formula & symmetry & case & method & atomic volume [Å³ per atom] & experiment \\
\hline
Nb4Ti2HfP & Cmcm & NSP calculation & DFT (r2SCAN) & 17.4 & - \\
TlPF6 & R-3m & - & DFT (r2SCAN) & 14.7 & TlPF6 (Pa-3): volume 15.64 Å³/atom (diffraction) \\
Sc3CaO5 & Cmcm & - & DFT-PBE & 12.0 & - \\
U4Lu2O13 & C2/m & - & DFT (r2SCAN) & 11.9 & - \\
Al2GdLaO6 & Pmn2_1 & - & DFT (r2SCAN) & 10.7 & - \\
Y2V2O7 & Fd-3m & - & r2SCAN+rVV10 & 11.3 & - \\
NaZnN & P213 & - & DFT (r2SCAN) & 13.1 & - \\
hetaerolite (Mn2ZnO4) & - & - & DFT-PBE & 11.1 & volume 10.80 Å³/atom (diffraction) \\